At the r²SCAN level, tetragonal PdPb7 (I4/m) shows a total magnetic moment per atom of 0.00 μB/atom. According to HSE06, VO2F (C2) has a calculated band gap of 3.27 eV. At the r²SCAN level, OsCuAl3 (P3m1) shows an average volume per atom of 15.4 Å3/atom. According to r²SCAN, monoclinic Yb2ZrS4 (C2/m) has an average volume per atom of 23.0 Å3/atom. At the r2SCAN+U level, triclinic CrNbF6 (P-1) shows an average volume per atom of 14.4 Å3/atom. When CrNbF6 (I4/mmm) is measured, the volume is 16.22 Å³/atom (293 K, diffraction). According to r²SCAN, tetragonal Lu2Ni4InBi (P4/mmm) has a formation energy from the elements of -0.34 eV/atom. At the PBE level, tetragonal BaSnSb2 (I-42d) shows a formation energy from the elements of -0.44 eV/atom. At the PBE level, cubic NaTl2MoF6 (Fm-3m) shows a total magnetic moment per atom of 0.00 μB/atom. At the r²SCAN level, monoclinic CsTiTaO5 (C2/m) shows a calculated lowest direct bandgap of 3.72 eV. At the r2SCAN+rVV10 level, NaZnAs (P4/nmm) shows a density of 4.55 g/cm³, a formation energy ΔE_cp relative to the most competing phases of -105 meV per atom and a cohesive energy of 2.49 eV/atom. At the r²SCAN level, CsAg2F7 (Pmc21) shows a calculated band gap of 0.97 eV. According to HSEsol, orthorhombic Cs4Sb2Br3Cl9 (Amm2) has a maximum magnetic moment on an individual atom of 0.19 μB and a net magnetization of 0.00 T.